In the lab, Al (Fm-3m) shows a plasma energy of 15.3 eV (Drude fit to optical data) and a product of resistivity and mean free path of 7.6 10⁻¹⁶ Ω m² (single crystal, by Fuchs' model, residual resistivity against thickness). According to GGA-PBE, fcc aluminium has a density of states within about 0.2 eV of the Fermi level of 0.388 states/eV per atom, a mean Fermi velocity of 14.98 10⁵ m/s, a Drude plasma energy (mean over directions) of 12.40 eV and a resistivity times mean free path, ρλ (mean over directions) of 5.058 10⁻¹⁶ Ω m².
At the GGA-PBEsol level, C2Sc (space group P6/mmm) shows a density of states within about 0.2 eV of the Fermi level of 0.336 states/eV per atom, a mean Fermi velocity of 6.533 10⁵ m/s, a Drude plasma energy (mean over directions) of 7.261 eV, a Drude plasma energy (in the basal plane) of 6.902 eV, a Drude plasma energy (along c) of 7.929 eV and a resistivity times mean free path, ρλ (mean over directions) of 6.990 10⁻¹⁶ Ω m².
At the GGA-PBEsol level, breithauptite (nickel monoantimonide) (space group P63/mmc) (+3% strain applied along the [0001] axis) shows a density of states within about 0.2 eV of the Fermi level of 0.474 states/eV per atom, a mean Fermi velocity of 6.486 10⁵ m/s, a Drude plasma energy (mean over directions) of 6.462 eV, a Drude plasma energy (in the basal plane) of 6.606 eV, a Drude plasma energy (along c) of 6.165 eV and a resistivity times mean free path, ρλ (mean over directions) of 9.551 10⁻¹⁶ Ω m².
At the GFN1-xTB (tight binding) level, zirconium monosulfide (space group P4/nmm) shows a density of states within about 0.2 eV of the Fermi level of 3.601 states/eV per atom and a mean Fermi velocity of 0.799 10⁵ m/s.
According to LDA, VWCN (space group R3m) has a density of states within about 0.2 eV of the Fermi level of 0.440 states/eV per atom and a mean Fermi velocity of 4.532 10⁵ m/s.
At the WC level, dimolybdenum nitride (space group P42/mnm) (at the lattice parameters of Ti2N) shows a density of states within about 0.2 eV of the Fermi level of 0.697 states/eV per atom.
At the r²SCAN level, CuRuW2 (space group I4/mmm) (at the lattice parameters of Ta2RuCu) shows a density of states within about 0.2 eV of the Fermi level of 0.917 states/eV per atom, a mean Fermi velocity of 3.566 10⁵ m/s, a Drude plasma energy (mean over directions) of 5.078 eV, a Drude plasma energy (in the basal plane) of 5.228 eV, a Drude plasma energy (along c) of 4.766 eV and a resistivity times mean free path, ρλ (mean over directions) of 9.048 10⁻¹⁶ Ω m².
At the WC level, B2 AuZn (space group Pm-3m) (+1% strain applied along the [111] axis) shows a density of states within about 0.2 eV of the Fermi level of 0.234 states/eV per atom, a mean Fermi velocity of 15.17 10⁵ m/s, a Drude plasma energy (mean over directions) of 9.498 eV, a Drude plasma energy (in the basal plane) of 9.487 eV, a Drude plasma energy (along c) of 9.519 eV and a resistivity times mean free path, ρλ (mean over directions) of 8.109 10⁻¹⁶ Ω m².
According to r2SCAN+rVV10, MoRuRhAl (space group P4mm) has a density of states within about 0.2 eV of the Fermi level of 0.625 states/eV per atom and a mean Fermi velocity of 5.006 10⁵ m/s.
According to r²SCAN, C15 Laves phase TaV2 (at 4 GPa) has a density of states within about 0.2 eV of the Fermi level of 1.273 states/eV per atom.
According to TPSS, rock-salt carborundum has a density of states within about 0.2 eV of the Fermi level of 0.116 states/eV per atom.
In the lab, Rh (Fm-3m) shows a shear modulus of 150 GPa (fcc), a Young's modulus of 379 GPa (293 K, low reliability), a C11 of 413 GPa (fcc, 300 K) and a C12 of 194 GPa (fcc, 300 K). According to GGA-PBE, fcc metallic rhodium has a density of states within about 0.2 eV of the Fermi level of 1.364 states/eV per atom, a mean Fermi velocity of 5.869 10⁵ m/s, a shear modulus (Hill average) of 153.4 GPa, a Young's modulus (Hill average) of 384.0 GPa, an elastic constant C11 of 411.8 GPa and an elastic constant C12 of 180.8 GPa.
At the GGA-PBEsol level, L12 scandium trialuminide ((111)-plane biaxial strain: +2.4%, cell clamped out of plane) shows a density of states within about 0.2 eV of the Fermi level of 0.355 states/eV per atom, a mean Fermi velocity of 6.644 10⁵ m/s, a Drude plasma energy (mean over directions) of 5.644 eV, a Drude plasma energy (in the basal plane) of 5.639 eV, a Drude plasma energy (along c) of 5.654 eV and a resistivity times mean free path, ρλ (mean over directions) of 13.06 10⁻¹⁶ Ω m².
According to LDA, BiNa (space group P4/mmm) has a density of states within about 0.2 eV of the Fermi level of 0.357 states/eV per atom and a mean Fermi velocity of 11.03 10⁵ m/s.
At the optB88-vdW level, C2MoTi (space group R-3m) (at the lattice parameters of MoVC2) shows a density of states within about 0.2 eV of the Fermi level of 0.325 states/eV per atom and a mean Fermi velocity of 5.413 10⁵ m/s.
According to GGA-PBEsol, AgCuGe2 (space group P-3m1) has a density of states within about 0.2 eV of the Fermi level of 0.354 states/eV per atom, a mean Fermi velocity of 9.181 10⁵ m/s, a shear modulus (Hill average) of 27.75 GPa, a Young's modulus (Hill average) of 75.75 GPa, an elastic constant C11 of 124.6 GPa and an elastic constant C12 of 88.63 GPa.
According to GGA-PBE, AgCd (space group Pm-3m) has a density of states within about 0.2 eV of the Fermi level of 0.249 states/eV per atom, a mean Fermi velocity of 14.63 10⁵ m/s, a shear modulus (Hill average) of 18.18 GPa, a Young's modulus (Hill average) of 50.54 GPa, an elastic constant C11 of 80.43 GPa and an elastic constant C12 of 74.49 GPa.
At the GGA-PBE level, B2 RhY (space group Pm-3m) (remark: doubtful) shows a density of states within about 0.2 eV of the Fermi level of 0.407 states/eV per atom and a mean Fermi velocity of 3.820 10⁵ m/s.
According to GGA-PBE, B19 PtTi has a density of states within about 0.2 eV of the Fermi level of 1.036 states/eV per atom and a mean Fermi velocity of 3.242 10⁵ m/s.
At the TPSS level, AsIn2N (space group P-4m2) (remark: doubtful) shows a density of states within about 0.2 eV of the Fermi level of 0.146 states/eV per atom.
According to r²SCAN, sudburyite (palladium monoantimonide) has a density of states within about 0.2 eV of the Fermi level of 0.408 states/eV per atom, a mean Fermi velocity of 8.824 10⁵ m/s, a Drude plasma energy (mean over directions) of 6.867 eV, a Drude plasma energy (in the basal plane) of 6.916 eV, a Drude plasma energy (along c) of 6.768 eV and a resistivity times mean free path, ρλ (mean over directions) of 10.19 10⁻¹⁶ Ω m².
At the vdW-DF2 level, B1 zirconium mononitride shows a density of states within about 0.2 eV of the Fermi level of 0.373 states/eV per atom and a mean Fermi velocity of 9.362 10⁵ m/s.
At the MS2 level, C15 Al2Sc (space group Fd-3m) shows a density of states within about 0.2 eV of the Fermi level of 0.552 states/eV per atom.
According to r²SCAN, ZrTaAl2 (space group P4/mmm) has a density of states within about 0.2 eV of the Fermi level of 0.523 states/eV per atom, a shear modulus (Hill average) of 70.42 GPa, a Young's modulus (Hill average) of 180.1 GPa, an elastic constant C11 of 258.5 GPa, an elastic constant C12 of 59.10 GPa and an elastic constant C13 of 98.51 GPa.